We ran HSE on Pb2CsCl9 (P63/mmc) and found that its calculated least direct gap is 2.25 eV.
We ran PBE0 on RbOH (Pnma) and found that its volume is 17.7 Å³/atom.
We ran r²SCAN on W3Y2O12 (R32) and found that its volume is 21.6 Å³/atom.
We ran VASP (PBE, rigid bands) on CH3/Ge2/Br under 2% tensile strain with an electron density of 2.5×10¹³ cm⁻² and found that its Stark shift of the gap is -17 meV, its gate voltage is 3.47 V and its capacitance-equivalent thickness is 1.86 nm.
We ran r²SCAN on Hg(BF4)F (C2/c) and found that its formation energy is -2.44 eV/atom.
When Li2SiO3 (Cmc21) is calculated with DD-r²SCANH, the excess of the least direct gap over the band gap by DD-r2SCANH is 0.35 eV.
We ran r²SCAN on epsilon-NbN (P63/mmc) and found that its net magnetic moment is 0.00 μB/atom.
When GaAs, doped with 10^19.3 cm⁻³ Zn and 10^17.3 cm⁻³ S, grown at 1000 °C with anion share 0.68 is calculated with our DFT code (r²SCAN), the log10 of the holes per cm³ is 19.30, the log10 of the compensating charge per cm³ is 17.15, the log10 of the solubility per cm³ is 20.82 and the supersaturation is -0.423 eV.
When ThTi2O6 (C2/m) is calculated with r²SCAN, the formation energy is -3.62 eV/atom. In experiments on it, the formation enthalpy is -3097 kJ/mol (298 K, oxide melt drop solution calorimetry).
We ran r²SCAN+rVV10, against HSE06's band edges on interstitial H in SrCu2GeSe4 (Ama2) and found that its defect's donor level, below the conduction-band bottom is 0.89 eV, its defect's acceptor level, above the valence-band top is 0.81 eV and its defect's deepest level, from the nearer band edge is 0.81 eV.
We ran GGA-PBEsol on Sn6Ni6Ta5 (Cm) and found that its formation energy is -0.23 eV/atom.
When the (0001) facet of Mo2ScCN2 (P63/mmc) is calculated with RPBE, the energy of CH4's fragments side by side in RPBE is -1.80 eV.